DFT results

| Compound | Space group | System | Theory | Remark | Result | observed |
|---|---|---|---|---|---|---|
| iron cobalt silicide FeCoSi<sub>4</sub> | R-3m | biaxially strained by +2.4% in the (0001) plane | GGA-PBE | doubtful | strain-induced change in total energy 12.09 meV per atom | - |
| titanium molybdenum nitride TiMoN<sub>2</sub> | P-3m1 | biaxially strained by +0.5% in the (0001) plane | GGA-PBEsol | doubtful | DOS near E<sub>F</sub> (about ±0.2 eV) 0.274 states/eV per atom | - |
| SnSi<sub>6</sub>Ge<sub>7</sub> | C2 | biaxially strained by +0.5% in the (100) plane | GFN1-xTB (tight binding) | - | V/N 23.8 A^3/atom | - |
| lutetium iron oxide LuFe<sub>2</sub>O<sub>4</sub> | R-3m | FM spin arrangement | optB88-vdW | - | magnetic moment 1.29 μ_B/atom | LuFe2O4 (charge-ordered layered rhombohedral-derived, R-3m): saturation moment per atom 0.4143 μB (magnetisation) |
| ordered Mg<sub>0.5</sub>Zn<sub>0.5</sub>O | R3m | biaxially strained by -1.6% in the (0001) plane | GGA-PBE | - | V/N 12.0 A^3/atom | - |
| LiMnAsO4 | I-4 | - | GGA-PBE | - | magnetic moment 0.71 μ_B/atom | - |
| δ′-Ti<sub>2</sub>N | - | biaxially strained by +0.75% in the (001) plane | PET-MAD-S 1.6 (machine-learned potential) | - | strain-induced change in total energy 1.726 meV per atom; average in-plane stress (σ<sub>xx</sub> + σ<sub>yy</sub>)/2 (tensile > 0) 2.889 GPa | - |
| HfSi3O8 | C2 | - | WC | - | electron effective mass m* 0.71 m_e | - |
| Cd3MgS4 | Cmmm | on the lattice of Cd3MgSe4 | PBE+D3(BJ) | - | calculated E<sub>gap</sub> 0.28 eV | - |
| vanadium molybdenum arsenide VMoAs<sub>2</sub> | P-6m2 | - | MACE-MPA-0 (machine-learned potential) | - | V/N 15.9 A^3/atom | - |
| gallium scandium nitride Ga<sub>2</sub>ScN<sub>3</sub> | P6<sub>3</sub>mc | same cell size and shape as Ga<sub>2</sub>AlN<sub>3</sub> | GGA-PBE | - | average nearest-neighbor distance ⟨d<sub>NN</sub>⟩ 1.926 Å; average of the 4 shortest interatomic distances from the Sc site 1.999 Å | - |
| Sr2HfZrO6 | P4mm | - | GGA-PBEsol | - | V/N 14.0 A^3/atom | - |
| ordered PbS<sub>0.75</sub>Se<sub>0.25</sub> | R-3m | - | GGA-PBE | - | lowest zone-center optical phonon frequency (negative if imaginary) 30.70 cm^-1 | - |
| copper manganese bromide Cu<sub>2</sub>MnBr<sub>6</sub> | - | free-standing 2D crystal, biaxial strain ε<sub>∥</sub> = +0.75% | DFT-LDA | - | E<sub>vac</sub> − E<sub>VBM</sub> 6.00 eV | - |
| ordered MnSe<sub>0.5</sub>Te<sub>0.5</sub> | P-6m2 | +1.6% biaxial (0001) strain at constant perpendicular cell length | GGA-PBE | - | average nearest-neighbor distance ⟨d<sub>NN</sub>⟩ 2.764 Å; smallest first-neighbour distance of manganese 2.734 Å; maximum first-shell bond length around manganese 2.956 Å | - |
| BaSb<sub>2</sub>O<sub>6</sub> | P-31m | - | revTPSS | - | calculated min. direct gap 3.369 eV | - |